Crystal  Symmetry  System  Functional  Remark  Result  experiment
MgSn3O4  Cm  -  PBE+D3(BJ)  -  computed lowest direct band-gap energy E_dir 1.374 eV  -
CrNiF₄  Cmmm  -  LDA+U  not the ground state  largest on-site spin moment 3.837 Bohr magnetons  -
Cu₂NCl  P4̄m2  -  SevenNet-l3i5 (machine-learned potential)  doubtful: it relaxed to a cell whose proportions differ from the given one's by over 8%; without LO-TO splitting  highest phonon wavenumber at q = 0 (without LO–TO splitting) 496 cm⁻¹  -
Sr2ZrTiO6  I4/m  -0.75% biaxial strain in the (100) plane  rigid-ion Morse (force field)  -  total energy per atom referenced to zero strain 1.510 meV/atom; average in-plane stress (tensile positive) -2.488 GPa  -
hafnium titanate  P4̄m2  -  DFT (PBEsol)  -  computed lowest direct band-gap energy E_dir 2.387 eV  -
Cd₅HgS₆  P3m1  +3.38% shear deformation between [0001] and [112̄0]  DFT (PBEsol)  -  computed lowest direct band-gap energy E_dir 0.596 eV  -
H4CoO2Cl2  C2/m  -  DFT (r2SCAN)  doubtful  cell length a 7.403 angstrom; c-axis length 3.522 angstrom  a = 7.28, b = 8.552, c = 3.573 Å (298 K, X-ray powder diffraction, on the paper's own axes)
Ga₃AlP₂As₂  Pm  -  PBE+D3  -  computed lowest direct band-gap energy E_dir 1.163 eV  -
Zn₅SSe₃Te  Imm2  (001) plane strained biaxially by +3%  Stillinger-Weber (force field)  -  total energy per atom referenced to zero strain 14.56 meV/atom; average in-plane stress (tensile positive) 3.228 GPa  -
NaPdVF₆  P31c  -  PBE+U  -  cell length a 5.522 angstrom; c-axis length 9.086 angstrom  -
WMoS₂Se₂  P6̄m2  +1% uniaxial strain parallel to [11̄00]  PBE+D3(BJ)  doubtful  ε(0) 13  -
In₄SbP₃  P4̄3m  ε_biax = +2.4% in the (001) plane, all other strains zero  DFT (LDA)  -  lowest zone-centre optic mode frequency (negative when imaginary) 57.59 cm⁻¹  -